- Cd$_{2}$SnO$_{4}$ in No. 55: PBEsol formation enthalpy -1.39 eV atom⁻¹
- rock-salt RbH in No. 225: PBE+D3 formation enthalpy -0.23 eV atom⁻¹ [measured: formation enthalpy = -52.3 kJ/mol (powder, tabulated standard enthalpy of formation)]